Computed values

| Compound | Symmetry | Theory | Remark | Result | lab value |
|---|---|---|---|---|---|
| KOsF6 | R-3 | DFT (r2SCAN) | - | largest atomic moment 1.42 μB; magnetisation 0.00 T; lead of parallel spins over the best other order -1 meV per magnetic atom | - |
| HgCr2O4 | Fd-3m | r2SCAN+U | - | largest atomic moment 2.50 μB; magnetisation 0.85 T; lead of parallel spins over the best other order 3 meV per magnetic atom | ordered moment = 1.74 μB (for Cr, assuming a single magnetic phase, at a low temperature, by neutron diffraction, on a polycrystal) |
| Gd2PdP2 | P63/mmc | DFT (r2SCAN) | the magnetic order is undecided | largest atomic moment 7.03 μB; magnetisation 1.57 T; size of the spin polarisation at Fermi level 54 %; lead of parallel spins over the best other order 2 meV per magnetic atom | - |
| Li4Nb2O5 | Cmmm | DFT (r2SCAN) | the magnetic order is undecided | largest atomic moment 0.21 μB; magnetisation 0.00 T; size of the spin polarisation at Fermi level 0.00 %; lead of parallel spins over the best other order -4 meV per magnetic atom | - |
| β-CrAsO4 | - | r2SCAN+U | the magnetic order is undecided | largest atomic moment 2.41 μB; magnetisation 0.52 T; lead of parallel spins over the best other order 0.0 meV per magnetic atom | - |
| Y2CuGe4O12 | P-1 | DFT (r2SCAN) | the magnetic order is undecided | largest atomic moment 0.71 μB; magnetisation 0.05 T; lead of parallel spins over the best other order 0.0 meV per magnetic atom | - |
| KSrN4 | I41/amd | r2SCAN+rVV10 | - | largest atomic moment 0.16 μB; magnetisation 0.00 T; size of the spin polarisation at Fermi level 0.00 %; lead of parallel spins over the best other order -21 meV per magnetic atom | - |
| Na2MnCo2 | Immm | DFT (r2SCAN) | - | largest atomic moment 3.88 μB; magnetisation 0.00 T; size of the spin polarisation at Fermi level 0.00 %; lead of parallel spins over the best other order -25 meV per magnetic atom | - |
| kagome FeSn | P6/mmm | DFT (r2SCAN) | - | largest atomic moment 2.60 μB; magnetisation 0.76 T; size of the spin polarisation at Fermi level 7 %; lead of parallel spins over the best other order 12 meV per magnetic atom | ordered moment = 1.85 μB (hexagonal kagome (CoSn type), for Fe, 100 K) |
| BaY2CoO5 | Imm2 | r2SCAN+U | - | largest atomic moment 2.44 μB; magnetisation 0.00 T; lead of parallel spins over the best other order -58.7 meV per magnetic atom | - |
| MnNi4Zn3 | R-3m | DFT (r2SCAN) | - | largest atomic moment 3.66 μB; magnetisation 0.67 T; size of the spin polarisation at Fermi level 22 %; lead of parallel spins over the best other order 28 meV per magnetic atom | - |
| CaGdAlO4 | Aem2 | DFT (r2SCAN) | - | largest atomic moment 6.85 μB; magnetisation 0.00 T; lead of parallel spins over the best other order -1 meV per magnetic atom | - |